{"compound": "Ag4Pr3Sn4", "space_group": "Immm, orthorhombic", "system": "(121) slab", "method": "DFT-r2SCAN", "r2SCAN molecular adsorption energy of NH3 [eV]": -1.06}
{"compound": "Ag8Hg3Sn4TaSe16", "space_group": "P1", "system": "(10-1) surface", "method": "r2SCAN+rVV10", "specific surface energy [J/m2]": 0.32}
{"compound": "S2Sn", "space_group": "I-42d, tetragonal", "method": "G0W0@r2SCAN", "quasi-particle gap from single-shot GW [eV]": 3.17, "experiment": "S2Sn (P-3m1): band gap = 2.29 eV (300 K, piezoreflectance)"}
{"compound": "LuO19Ta7", "space_group": "P-6c2, hexagonal", "method": "DFT-HSE06", "calculated band-gap energy [eV]": 4.85}
{"compound": "Bi4Pb7Se13", "space_group": "C2/m, monoclinic", "system": "neutral selenium vacancy defect (VSe), Se-rich", "method": "r2SCAN+rVV10", "E_f [eV]": 2.06}
{"compound": "schafarzikite-type NiO4Sb2", "system": "element: Ni", "method": "PBEsol+U+V", "average U value from linear response theory [eV]": 8.08, "average intersite interaction V with the ligands from linear-response theory [eV]": 0.92, "PBEsol+U+V d-orbital weight at the VBM [%]": 4}
{"compound": "alacranite (As8S9)", "method": "the Wannier-Mott model (on r2SCAN's masses and permittivity)", "remark": "by the Wannier-Mott model", "calculated binding energy of the exciton associated with the optical gap [eV]": 0.21}
{"compound": "Bi2Se", "space_group": "P-3m1, trigonal", "method": "r2SCAN+rVV10", "formation energy per atom [eV/atom]": -0.23}
{"compound": "Zr4AlSi", "space_group": "I422", "method": "DFT-r2SCAN", "rigidity modulus [GPa]": 74, "E-modulus [GPa]": 184}
{"compound": "Fe8Zn", "space_group": "I4/mmm", "system": "(001) surface", "method": "DFT-r2SCAN", "work function [eV]": 3.77}
{"compound": "BaNiO5Tb2", "space_group": "Immm, orthorhombic", "method": "r2SCAN+U", "density ρ [g/cc]": 7.93, "decomposition energy ΔE_d (compound minus competing phases) [meV per atom]": 3}
{"compound": "α′-Eu2O4Si", "method": "DFT-r2SCAN", "density ρ [g/cc]": 6.84, "decomposition energy ΔE_d (compound minus competing phases) [meV per atom]": 10, "E_coh [eV/atom]": 6.13, "experiment": "Eu2O4Si (monoclinic, P21/c): density = 6.67 g/cm³ (single crystal, 293 K)"}